First-principles data

formula & space group & case & method & remark & result & expt. \\
\hline
(112̄0)-oriented Cu₄Ag₃Pt surface & R3m & 6.8 Å thick & r²SCAN & doubtful: it includes the strain energy of another functional's geometry & γ_surf 1.33 J m⁻² & - \\
SnTiSe₄ & P2/m & Bi_{Se} (next to 1 Sn and 2 Ti), site fraction 1/16 & r²SCAN+D3(BJ) & - & density of states N(E) averaged over approximately E_F ± 0.4 eV 0.249 states/eV per atom & - \\
TiVP2Te6 & C2 & Se substituting for P, 25% Se & rVV10 & - & density of states N(E) averaged over approximately E_F ± 0.4 eV 0.610 states/eV per atom; near-E_F spin polarization 24.24 %; total spin moment per cell 3.643 Bohr magnetons; largest atomic spin magnetic moment 1.841 Bohr magnetons & - \\
Zn₃Cd₂Mg₃Se₈ & Cmm2 & - & PBEsol & - & calculated max. energy gap near E_F 1.418 eV; calculated energy separation between the highest filled and lowest empty states 1.418 eV & - \\
(100)-oriented SrBaF₄ surface & Pmn2₁ & 6.0 Å thick & PBE & - & E_vac − E_CBM 1.34 eV & - \\
ReCrO₄ & P4̄3m & - & AM05 & - & average volume per atom 13.7 A^3/atom & ReCrO4 (C2/m): volume 10.23 Å³/atom (diffraction) \\
zirconium monosilicide (ZrSi) & - & (010) film, ca. 10 Å thick, outermost zirconium exchanged for palladium & revPBE & - & vacuum work function 4.88 eV & - \\
InAgCs₂BrCl₅ & I4mm & - & PBEsol & doubtful & total (electronic + ionic) dielectric constant 10.5 & - \\